[TM] RbAg2H2F in I4/mmm: average volume per atom = 15.8 Å³/atom
[LDA] hexagonal O1 Pb1 in P6_3mc, no. 186: average volume per atom = 19.9 Å³/atom [experimental value: O1 Pb1 (P4/nmm): volume = 19.67 Å³/atom (182 K, diffraction)]
[HSE06] rhombohedral H6 Ru1 Sr1 Zn1 in R3m, no. 160: average volume per atom = 10.8 Å³/atom
[TM] chalcopyrite-type CuPN2: average volume per atom = 9.5 Å³/atom